Simulation summary

C14 ScOs2 / PET-OMat (a learned potential that was trained on PBE), at its own relaxed structure and not DFT's / average volume per atom: 16.9 Å³ per atom
alpha-Sn / r2SCAN+D4 / elastic constant C33: 68.2 GPa / elastic constant C44: 33.3 GPa / elastic constant C66: 33.3 GPa [experiment: C44 = 32 GPa (inelastic neutron scattering data)]
Cs2HfF6 (P-3m1) / DFT-r2SCAN / enthalpy of formation: -3.72 eV per atom
scheelite-type PbMoO4 / PET-OMAD, Reuss's bound at 300 K, on a structure that the potential relaxed and DFT didn't / bulk modulus: 64 GPa [experiment: bulk modulus = 70.71 GPa (298 K, adiabatic, Hill average from single-crystal elastic constants, ultrasonic pulse)]
δ3-MoN / vdW-DF3-opt2 / total magnetic moment per atom: 0.00 Bohr magnetons per atom
NbCo3 (P63mc) / DFT-HSE06 / cell length a: 4.720 Å / lattice constant c: 16.416 Å
chalcopyrite ZnGeP2 (I-42d) / DFT-HSE06 (remark: of the electrons alone, at long wavelengths) / index of refraction: 3.10 / birefringence: 0.0340 [experiment: refractive index = 3.1 (chalcopyrite, mid-infrared), size of the birefringence = 0.039 (single crystal, positive (ne > no))]
NiWO4 (P2/c) / rVV10 (remark: in its own antiferromagnetic order) / total magnetic moment per atom: 0.00 Bohr magnetons per atom
hexagonal ZnS / HSE06+D3 / enthalpy of formation: -0.96 eV per atom [experiment: ZnS (sphalerite, F-43m): formation enthalpy = -206 kJ/mol (298 K)]
CdI2-type SnSe2, on the r2SCAN+rVV10 structure / diffusion Monte Carlo / cohesion energy: 3.31 eV per atom [experiment: cohesive energy = 3.03 eV per atom (heats of formation)]
galaxite (MnAl2O4) / vdW-DF3-opt2 / calculated bandgap energy: 2.39 eV
Sn4As3 (R-3m) / vdW-DF3-opt2 / enthalpy of formation: -0.10 eV per atom
BaLa2In2Se7 (Pbam) / revPBE / average volume per atom: 29.2 Å³ per atom
Nb3Se5Cl7 (P21/m) / DFT (LDA) / average volume per atom: 23.2 Å³ per atom [experiment: volume = 24.81 Å³/atom (diffraction)]
rhombohedral Sb2Te3 / vdW-DF-cx / cell length a: 4.285 Å / lattice constant c: 30.050 Å [experiment: a = 4.25 Å]
Heusler Rh2MnGe / r2SCAN+rVV10 / spin magnetic moment of Rh: 0.55 Bohr magnetons / spin magnetic moment of Mn: 3.85 Bohr magnetons
TiAu2 (I4/mmm) / RPBE / cell length a: 3.490 Å / lattice constant c: 8.696 Å [experiment: a = 3.43 Å]
D023 HfAl3 / revTPSS / enthalpy of formation: -0.42 eV per atom [experiment: formation enthalpy = -148 kJ/mol (powder, 300 K, high-temperature direct drop calorimetry)]
wurtzite CdS / DFT-PBEsol / cell length a: 4.125 Å / lattice constant c: 6.707 Å [experiment: a = 4.137 Å (hexagonal)]
Li2CdGeS4 (Pmn21) / SCAN / cell length a: 7.755 Å / b-axis lattice constant: 6.833 Å / lattice constant c: 6.394 Å [experiment: a = 7.737, b = 6.85, c = 6.369 Å (296 K, diffraction, on the paper's own axes)]
Co2Si (Pnma) / revPBE+D3 / total magnetic moment per atom: 0.15 Bohr magnetons per atom
pyrite FeS2 (Pa-3) / r2SCANh / spin magnetic moment of Fe: 0.00 Bohr magnetons
BiTeI (P3m1) / revPBE+D3 / static relative permittivity: 27.6
Rb2AgVS4 (Fddd) / r2SCANh / enthalpy of formation: -1.16 eV per atom